DFT results

At the DFT (PBEsol) level, a (001) thin film of CoLaGe₂ (approximately 8 Å thick, with Fe on the outermost Co sites) shows a magnetic moment of 0.26 μB/atom. In experiments on Fe2Hf (Fd-3m), the net moment is 1.12 μB/atom (at 4.2 K). At the DFT (PBEsol) level, C14 Fe₂Hf shows a magnetic moment of 0.92 μB/atom. At the HSEsol level, a (001) thin film of PtBa₄P (film thickness ~10 Å, plane indexed on the ordered lattice, Rh replacing the outermost Pt atoms) shows a magnetic moment of 0.07 μB/atom. At the HISS level, Fe₂CsSe₃ in Cmcm shows a magnetic moment of 1.04 μB/atom. At the HSE06 hybrid DFT level, a (101̄0) slab of Ga₃ZnCo₄ in R3̄m (5.8 Å thin film) shows a magnetic moment of 0.81 μB/atom. According to DFT (PBEsol), FeRhPdZn in F-43m has a magnetic moment of 0.99 μB/atom. According to HSE06 hybrid DFT, a (110) slab of Ni₂Co₅Mn₃ in P4/mmm (5.2 Å thin film) (remark: not the ground state) has a magnetic moment of 2.32 μB/atom. At the vdW-DF2 level, the (11-20) surface of Ru3RhCo3 in R3m (5.2 Å film) shows a magnetic moment of 0.66 μB/atom. At the r2SCAN meta-GGA level, a (110) slab of Al₂CuCo₂ in I4/mmm (8.0 Å thin film) shows a magnetic moment of 0.57 μB/atom. According to DFT (PBEsol), a (110) slab of MoSrF₆ in I4/m (13.0 Å thin film) has a magnetic moment of 0.25 μB/atom. According to r2SCAN meta-GGA, a (110) slab of Ga₃Co₂Mn in P4/mmm (5.9 Å thin film) (remark: doubtful) has a magnetic moment of 0.84 μB/atom. At the HSE06 hybrid DFT level, a (100) slab of AlCo₃Mn₂ in Cmmm (7.9 Å thin film) shows a magnetic moment of 1.97 μB/atom.